PET-OMat-S (machine-learned potential) run on MoTaC₂ in #123 finished: energy of formation = -0.2 eV/atom
MACE-MPA-0 (machine-learned potential) run on TaSn₂ScO₆ in #38 finished: energy of formation = -2.5 eV/atom
PBE run on ZnMnNa₂Sb₂ in #115 finished: energy of formation = -0.3 eV/atom
PET-OMAD-S (machine-learned potential) run on CaBa₃ in #221 finished: energy of formation = 0.0 eV/atom
TPSS run on Cd₈S₅Se₃ in #156 (remark: doubtful: it includes the strain energy of another functional's geometry) finished: energy of formation = -0.6 eV/atom
r2SCAN run on Ga₇P₄As₂Sb in #8 (remark: doubtful: it includes the strain energy of another functional's geometry) finished: energy of formation = -0.4 eV/atom
MACE-MPA-0 (machine-learned potential) run on Al₃GaN₄ in #6, Pm order with 33% unlike pairs finished: energy of formation = -1.2 eV/atom
PBE run on Cu7Co in Pmmm finished: energy of formation = 0.1 eV/atom
PBE run on Mn₂Ta Laves phase (remark: doubtful: it includes the strain energy of another functional's geometry) finished: energy of formation = -0.2 eV/atom; vs measured: formation enthalpy = -43 kJ/mol (give or take 0.026, by direct synthesis calorimetry)
PET-OMAD-S (machine-learned potential) run on Sn₂GeSe₃ in #164 finished: energy of formation = -0.4 eV/atom
PBE+D3(BJ) run on Re2S2SeTe in P3m1 finished: energy of formation = -0.2 eV/atom
LDA run on InScN₂ in #166 finished: energy of formation = -1.1 eV/atom
LDA run on In₄Te₃ in #166 (remark: doubtful: it includes the strain energy of another functional's geometry) finished: energy of formation = -0.2 eV/atom; vs measured: In4Te3 (Pnnm): formation enthalpy = -235.5 kJ/mol (powder, 298.15 K, bomb calorimetry of the reaction with Te to InTe)
MACE-MPA-0 (machine-learned potential) run on Bi₄Co₆Li in #187 finished: energy of formation = 0.4 eV/atom
MACE-MPA-0+D3(BJ) (machine-learned potential) run on KNbO3 in Amm2, started as Amm2 finished: energy of formation = -2.7 eV/atom; vs measured: formation enthalpy = -1336 kJ/mol (orthorhombic perovskite, powder, 298 K, oxide melt solution calorimetry with thermochemical cycle)
PW91 run on TaZrPb₂O₆ in #123 (remark: doubtful: it includes the strain energy of another functional's geometry) finished: energy of formation = -2.3 eV/atom
PBEsol run on B₄PN₃ in #215 finished: energy of formation = -0.7 eV/atom
LDA run on Al₂Nb₃Ti₃C₄ in #156 (remark: doubtful: it includes the strain energy of another functional's geometry) finished: energy of formation = -0.8 eV/atom
PBEsol run on AsGa₂AlP₄ in #115 finished: energy of formation = -0.2 eV/atom
PBE run on Sc3Co4Ge4 in Immm finished: energy of formation = -0.6 eV/atom
PET-OMat-S (machine-learned potential) run on Pt₃Co₃FeMn in #99 finished: energy of formation = -0.1 eV/atom
PBE run on Cs₃KBrICl₂ in #123 finished: energy of formation = -1.8 eV/atom
r2SCAN+D3(BJ) run on SiC in #51 (remark: doubtful: it includes the strain energy of another functional's geometry) finished: energy of formation = 0.5 eV/atom; vs measured: SiC (phase not stated): formation enthalpy = -65.3 kJ/mol (298 K)
PBE run on NbTaCs₂O₆ in #25 finished: energy of formation = -2.5 eV/atom